First-principles data

We ran DFT-PBEsol on HfSiO4 (P2) and found that its electron effective mass m* is 0.59 m_e.
We ran DFT-PBEsol on HfWC2 (P4/mmm) and found that its lowest zone-centre optic mode frequency (negative when imaginary) is 143.8 cm^-1.
We ran DFT-PBEsol on tetragonal PbTiO3 (P4mm) (+1.6% biaxial strain in the (001) plane, other dimensions held) and found that its static dielectric constant ε_0 is 100.0. When unstrained PbTiO3 (P4mm) is measured, the static permittivity is 200 (ceramic, approximate).
When CoNiB2 (P21/m) (-2.4% strain along [001], no Poisson relaxation) is calculated with DFT-PBEsol, the average nearest-neighbor distance is 1.920 Å, the d_min(Ni–first shell) is 2.051 Å and the longest center-to-vertex distance in the Ni coordination polyhedron is 2.158 Å.
When α-Mg3Sb2 (ε_biax = -1% in the (11-20) plane) is calculated with PET-OMat-S (machine-learned potential), the lowest zone-centre optic mode frequency (negative when imaginary) is 72.90 cm^-1.
When NbVO5 (Cm) (ε_biax = +2.4% in the (010) plane) is calculated with DFT-PBEsol, the volume is 13.4 A^3/atom.
When ScB5P6 (P-62m) is calculated with GFN1-xTB (tight binding), the calculated band-gap energy is 0.00 eV.
When a sheet of InCr3O4Cl4 (+1.5% biaxial strain in its plane) is calculated with DFT-PBEsol (remark: doubtful), the ionization potential is 5.65 eV.
When AuAgIn6 (R-3m) (constrained to the AuAgTl6 lattice) is calculated with DFT-PBE (remark: doubtful), the DOS near E_F (about ±0.2 eV) is 0.429 states/eV per atom.
We ran PET-OMat-S (machine-learned potential) on MgAl3 (Cmmm) and found that its volume is 17.8 A^3/atom.
We ran MACE-MPA-0 (machine-learned potential) on Sc3YAlN5 (R3m) (remark: without LO-TO splitting) and found that its ω_max(Γ) is 649 cm^-1.
When spinel LiV2O4 (-4.5% strain along [001], no Poisson relaxation) is calculated with SCAN, the total magnetic moment per atom is 0.43 μ_B/atom.
When zinc-blende Si0.5Ge0.5 (F-43m) is calculated with DFT-PBE, the E_f is 0.03 eV per atom.
When WMo (Cmmm) (-1% biaxial strain in the (100) plane) is calculated with DFT-PBE, the volume is 15.8 A^3/atom.
We ran DFT-PBE on ordered InGa0.5Al0.5O3 (P-6m2) (remark: without LO-TO splitting) and found that its ω_max(Γ) is 694 cm^-1.
We ran DFT-PBE on GaAl2NP2 (P3m1) (remark: doubtful: the gap is so narrow that the bands may be crossed or inverted) and found that its calculated band-gap energy is 0.07 eV.
We ran MACE-MPA-0 (machine-learned potential) on Li2Ag3 (I4/mmm) and found that its elastic stiffness c11 is 42.00 GPa, its elastic stiffness c12 is 43.76 GPa, its elastic stiffness c13 is 41.98 GPa, its elastic stiffness c33 is 63.67 GPa and its elastic stiffness c44 is 32.95 GPa.
When YSc2In2N5 (R3m) is calculated with DFT-PBEsol, the electron effective mass m* is 0.56 m_e.
When ordered Sn0.5Si0.5O2 (F-43m) (constrained to the TiSiO4 lattice) is calculated with hybrid DFT (HSE06), the calculated band-gap energy is 5.63 eV.
When ordered NbAs0.5P0.5 (P-6m2) is calculated with MACE-MPA-0 (machine-learned potential) (remark: without LO-TO splitting), the ω_max(Γ) is 270 cm^-1.
We ran DFT-PBE on Pb2NbZrO6 (Fm-3m) and found that its volume is 14.2 A^3/atom.
We ran PET-OMat-S (machine-learned potential) on HgCr2S4 (Fd-3m) (-1% uniaxial strain parallel to [001]) and found that its volume is 19.7 A^3/atom.
When Hf3Ru3BiAs2 (P3) (ε_biax = +1.5% in the (0001) plane) is calculated with MACE-MPA-0 (machine-learned potential), the strain energy is 4.931 meV per atom and the average in-plane stress (tensile positive) is 2.823 GPa.
We ran DFT-PBEsol on MgZn2O3 (P3m1) (-2% uniaxial strain parallel to [1-100]) and found that its volume is 11.8 A^3/atom.
When Al3SbP2As2 (Fmm2) is calculated with PBEsol+SOC, the DOS near E_F (about ±0.2 eV) is 0.205 states/eV per atom.
We ran SevenNet-l3i5 (machine-learned potential) on Sc2YN3 (I4/mmm) and found that its lowest zone-centre optic mode frequency (negative when imaginary) is 166.3 cm^-1.
When GaBAsSb (R3m) is calculated with DFT-PBEsol, the calculated band-gap energy is 0.63 eV.
We ran DFT (r2SCAN) on SnGeSi4 (Cm) (+2.4% uniaxial strain parallel to [100]) and found that its volume is 24.9 A^3/atom.
When alpha-GaPO4 (P3121) (shear strain of +3% between the [1-100] and [0001] directions) is calculated with r2SCANh, the calculated lowest direct bandgap is 6.147 eV. In the lab, unstrained GaPO4 (P3121) shows a band gap of 7.1 eV.
We ran DFT-PBEsol on ordered In0.5Ga0.5P0.5As0.5 (P-4m2) (remark: without LO-TO splitting) and found that its ω_max(Γ) is 339 cm^-1.
When ZnGeN2 (P-6m2) is calculated with PBE+D3 (remark: doubtful: it includes the strain energy of another functional's geometry), the E_f is 0.66 eV per atom.
We ran DFT (LDA) on NaMoC3 (Pm-3m) (constrained to the NaMoO3 lattice) and found that its calculated band-gap energy is 0.00 eV.